Simulation summary

La2HgZrO6 [Pnnm] was studied in HSE06, where its theoretical least direct gap equals 4.05 eV.
Within r2SCAN, LiCoPdF6 [P42nm] is found to have a theoretical least direct gap of 0.32 eV.
Within r2SCAN, Sr2MgH6 [P-3m1] (NSP calculation) is found to have a theoretical least direct gap of 3.73 eV.
Within HSE06, rubidium tantalate [Pm-3m] is found to have a theoretical least direct gap of 3.94 eV.
CsLuMnS3 [Cmcm] was studied in r2SCAN, where its theoretical least direct gap equals 2.22 eV.
BaSrZrO4 [C2/m] was studied in r2SCAN, where its theoretical least direct gap equals 3.86 eV.
Within r2SCAN, NaLiO [P4/nmm] is found to have a theoretical least direct gap of 4.21 eV.
Ag2CaSiSe4 [I-42m] was studied in HSE06, where its theoretical least direct gap equals 1.54 eV, its density equals 5.09 g/cm³ and its energy above competing phases equals 34 meV/atom.
Within HSE06, Li2SrGeSe4 [I-42m] is found to have a theoretical least direct gap of 2.22 eV.
NaIrTe4 [P21/c] was studied in r2SCAN, where its theoretical least direct gap equals 0.31 eV.
NaTaSe2 [P-6m2] was studied in r2SCAN, where its theoretical least direct gap equals 1.42 eV.
UO2 [Immm] was studied in r2SCAN, where its theoretical least direct gap equals 0.27 eV. When UO2 (Fm-3m) is measured, the band gap is 2.1 eV.
Li2V5F12 [R-3] was studied in r2SCAN+rVV10, where its theoretical least direct gap equals 2.63 eV.
BaAl2Se2S2 [C2] was studied in HSE06, where its theoretical least direct gap equals 4.47 eV and its density equals 3.57 g/cm³.
Within HSE06, KCaBi [Pnma] is found to have a theoretical least direct gap of 1.51 eV.
Within r2SCAN0, potassium chloride is found to have a theoretical least direct gap of 7.57 eV, a density of 1.99 g/cm³ and an energy above competing phases of -350 meV/atom. Measurements on it find a band gap of 8.5 eV and a density of 1.99 g/cm³ (sylvine, cubic).
CsReF4 [I4/mcm] was studied in HSE06, where its theoretical least direct gap equals 3.41 eV.
Within PBE, Cs2Ag2TiS4 [P42/mcm] is found to have a theoretical least direct gap of 1.87 eV.
Within HSE06, LaHfN3 [Pmmn] is found to have a theoretical least direct gap of 1.94 eV.
Ti2N2ClF [P21/m] was studied in r2SCAN+rVV10, where its theoretical least direct gap equals 0.92 eV.
KB2C [I4/mmm] was studied in r2SCAN, where its theoretical least direct gap equals 1.95 eV.
double perovskite Ba2YSbO6 was studied in HSE06, where its theoretical least direct gap equals 5.73 eV.
Fe3Ga2Ge3 [P-4n2] was studied in HSE06, where its theoretical least direct gap equals 0.36 eV.
Within r2SCAN, Fe2SbO6 [P-421m] is found to have a theoretical least direct gap of 0.75 eV.
Within r2SCAN, LaLuF6 [C2] is found to have a theoretical least direct gap of 7.00 eV.
Within HSE06+D3, demicheleite-(Cl) (BiSCl) [Pnma] is found to have a theoretical least direct gap of 2.58 eV, a theoretical band gap with spin-orbit coupling of 1.86 eV, a density of 6.26 g/cm³ and an energy above competing phases of -27 meV/atom. Experimentally, it has a band gap of 1.89 eV (experimental value quoted from Springer Materials), a band gap of 1.89 eV (SbSI type) and a density of 6.04 g/cm³ (298 K, X-ray).
Within HSE06, MnFe2S4 [I-42m] is found to have a theoretical least direct gap of 2.00 eV.
CsMnVSe3 [Cmcm] was studied in r2SCAN+rVV10, where its theoretical least direct gap equals 0.21 eV.
marcasite-type ruthenium diantimonide was studied in HSE06, where its theoretical least direct gap equals 0.90 eV. Measurements on RuSb2 (Pnnm) find a smallest direct gap of 0.79 eV (orthorhombic marcasite-type, single crystal, along c, infrared reflectivity).
Within HSE06, KCuSc2S4 [Cmcm] is found to have a theoretical least direct gap of 1.88 eV.
BaGd2NiO5 [Immm] was studied in r2SCAN+U, where its theoretical least direct gap equals 2.85 eV.
ScNbS2Br5 [C2/m] was studied in HSE06, where its theoretical least direct gap equals 2.51 eV.